Computed values

compound, space group, system, theory, remark, result, measured
Li2TiAs2, P-3m1, -, r²SCAN+rVV10, -, a-axis plasma energy ħω_p 2.21 eV; plasma energy along the b direction 2.21 eV; c-axis plasma frequency 1.90 eV; plasma frequency maximized over polarization directions 2.21 eV, -
Hf₇SiO₁₆, "P1, no. 1", (110) surface plane, r2SCAN meta-GGA, -, E_surf 1.41 J m-2, -
ordered MgSn₀.₅Si₀.₅As₂, "I4̄, no. 82", -, phonons at Γ and the response to a field (r²SCAN), -, static dielectric constant used in AMSET 11.6; ħω_po 35 meV, -
AgAl₃As₂Te₂, "P4̄m2, no. 115", -, Boltzmann equation in r²SCAN, -, "relative coherence contribution to the lattice thermal conductivity at room temperature (BTE, r2SCAN) 3.00 %; ratio of maximum to minimum directional lattice thermal conductivity at room temperature from the Boltzmann transport equation with the r2SCAN functional 3.00; minimum principal component of κ_ph(300 K) from the BTE at the r²SCAN level 1.19 W/m-K; r2SCAN average phonon linewidth-to-frequency ratio at room temperature 1.9 %; average lattice thermal conductivity at room temperature (r2SCAN) 2.77 W/m-K", -
MgCu₂, "P6₃/mmc, no. 194", (112̄2) surface plane, r2SCAN meta-GGA, -, work function φ 4.05 eV, -
MgHf₃N₄, "I4/mmm, no. 139", spin-orbit: if heavy, "the Boltzmann equation for a metal (on r²SCAN's electron-phonon coupling, with PBEsol's spin-orbit correction)", -, "resistivity due to electron-phonon scattering at room temperature 19.41 μΩ·cm; phonon-limited resistivity at room temperature along the most conductive direction (r2SCAN, with any spin-orbit correction) 16.29 μΩ·cm; ρ_max/ρ_min over directions (r2SCAN, SOC-corrected where applicable) 1.93; electron λ_mfp (300 K, r2SCAN, any SOC correction applied) 6.7 nm; electron transport relaxation time τ_tr at room temperature (Drude model, r2SCAN, incl. any SOC correction) 6.7 fs; line resistivity at 8 nm linewidth and 300 K (square cross-section, r2SCAN with any spin-orbit coupling correction) 24.5 μΩ·cm", -
Hf₃MnIr₂, "Cmmm, no. 65", -, r2SCAN meta-GGA, -, magnetic moment per atom 0.00 μB per atom, -
ordered Mg₀.₅Cd₀.₅Ag, "Fm3̄m, no. 225", (110) surface plane, r2SCAN meta-GGA, -, work function φ 4.28 eV, -
Cu₂ZrGa, "Fm3̄m, no. 225", spin-orbit: if heavy, anisotropic Eliashberg theory in r²SCAN, -, "superconducting transition temperature from anisotropic Eliashberg theory in r2SCAN, including any correction for spin-orbit coupling 0.6 K", -
monoclinic sodium nickel oxide, -, -, Boltzmann equation in r²SCAN+U, without scattering by spins, "r2SCAN+U Boltzmann-transport phonon thermal conductivity anisotropy factor (highest/lowest direction) at room temperature 3.62; κ_lat along the lowest-conductivity axis (T = 300 K, BTE, r²SCAN+U) 8.34 W/m-K; r2SCAN+U BTE lattice thermal conductivity κ_lat at room temperature, averaged over x, y and z 17.28 W/m-K; average κ_lat (r2SCAN+U, 300 K, grain size 20 nm) 8.64 W/m-K", -
LiAu2Ga2, P-3m1, -, r²SCAN+rVV10, -, a-axis plasma energy ħω_p 5.83 eV; plasma energy along the b direction 5.83 eV; c-axis plasma frequency 6.85 eV; plasma frequency maximized over polarization directions 6.85 eV, -
Rb₂Hg₃Sn₂S₈, "P2₁/c, no. 14", -, BSE on r²SCAN, -, X-ray linear dichroism (XLD) at the sulfur K edge 0.22 Mb; BSE depth of the lowest-energy S K-edge XAS peak below the CBM 1.0 eV, -
PbMn₄O₈, "C2/m, no. 12", -, HSE06 hybrid DFT, -, "frequency of the highest optical mode at Γ calculated with the HSE06 hybrid functional, neglecting LO–TO splitting 650 cm⁻¹; IR intensity of the strongest mode (HSE06) 4352 km/mol per formula unit; HSE06 total integrated infrared absorption intensity per unit volume 67.47 km/mol per Å³; fraction of the total IR intensity in the strongest line (HSE06) 35 %; ν (strongest IR line, HSE06) 399 cm⁻¹", -
Ir₃S₈, "R3̄, no. 148", -, r²SCAN+rVV10, -, formation energy from the elements -0.46 eV atom⁻¹, -
HfTaAs, "Pnma, no. 62", -, r2SCAN meta-GGA, -, rms Fermi velocity 3.92 10⁵ m/s; a-axis plasma energy ħω_p 3.51 eV; plasma energy along the b direction 2.94 eV; c-axis plasma frequency 3.42 eV, -
CrB-type scandium monosilicide, -, -, r2SCAN meta-GGA, -, "E_p,mid/E_p,max of the three principal plasma energies 0.50; integrated solar absorptance A_sol of an optically flat surface 50 %; daylight transmittance at a film thickness of 10 nm 32 %; plasmonic figure of merit −ε′/ε″ at 633 nm 0.00; 633 nm reflectivity 41 %; polarization contrast in reflectance at 633 nm 7 points", -
La2NiZn, P21/m, "(100) surface, no spin", r²SCAN+rVV10, -, work function φ 2.72 eV, -
PdTe2, P-3m1, -, "r²SCAN+rVV10, from the Fermi surface", -, mean intraband plasma frequency 5.54 eV, "plasma energy = 4.5 eV (in the basal plane, 10 K, infrared reflectivity)"
Tb₃GaO₆, "Cmc2₁, no. 36", -, an optimally tuned hybrid, 4f levels left out, calculated energy band gap 6.15 eV, -
Cu₂ZnSnSe₂S₂, "Fmm2, no. 42", -, "r²SCAN, Reuss's bound at 300 K", -, Reuss bulk modulus K_R at room temperature (r2SCAN) 67.2 GPa, -
ZnIn, "Cmcm, no. 63", spin-orbit: if heavy, r2SCAN meta-GGA, -, "line resistivity at 8 nm linewidth and 300 K (square cross-section, r2SCAN with any spin-orbit coupling correction) 20.1 μΩ·cm", -
rock-salt ThN, Fm-3m, -, time-dependent r²SCAN, -, TDDFT principal electron energy-loss peak position 32.6 eV, -
NaLiTe, "Pnma, no. 62", -, DD-RSH-CAM with spin-orbit coupling, -, calculated energy band gap 3.63 eV, -
yttrium indium oxide, "I2₁2₁2₁, no. 24", "wavelength: 213, thickness: 1000, diameter: 30, bias: 2, gap: HSE06, bands: semilocal", AMSET (on r²SCAN's bands), -, μ_n (photodiode) 181.5 cm²/Vs; photodiode hole mobility μ_h 8.1 cm²/Vs, -